Simulation summary

GeSiO4 (C2221) by PBEsol -> calculated lowest direct band-gap energy E_dir 4.332 eV
BaO6SnZr2 (Imm2) by HSE06 -> calculated lowest direct band-gap energy E_dir 4.069 eV
hexagonal delafossite CuO2Sc, at 7.5 GPa by WC -> calculated lowest direct band-gap energy E_dir 2.280 eV [observed: CuO2Sc (3-layer polytype, R-3m) at ambient pressure: optical gap 3.88 eV (powder, UV-vis absorption spectra)]
BaSi4O9 (C2), on the lattice of PbSi4O9 by HSE06 -> calculated lowest direct band-gap energy E_dir 6.520 eV
AlCl2InO2 (Pmm2) by LDA (VWN) -> calculated lowest direct band-gap energy E_dir 3.455 eV
NaAg3SiSe4 (P-43m) by MS1 -> calculated lowest direct band-gap energy E_dir 0.971 eV
CaClSeTl (R3m) by HSE06 -> calculated lowest direct band-gap energy E_dir 3.437 eV
scheelite-type barium tungsten oxide (I41/a), -3% biaxial strain in the (001) plane by r²SCAN -> calculated lowest direct band-gap energy E_dir 5.383 eV
GeHf3O8 (Pmmm) by DD-r2SCANH -> calculated lowest direct band-gap energy E_dir 4.258 eV
B3KS5 (P1), +2.4% uniaxial strain along [010] by DD-PBE0 -> calculated lowest direct band-gap energy E_dir 4.473 eV
Ag3CuSe6Si2 (P1), at 1 GPa by PBEsol -> calculated lowest direct band-gap energy E_dir 0.645 eV
Mg2STe (P3m1), at 4 GPa by HSE06 -> calculated lowest direct band-gap energy E_dir 2.508 eV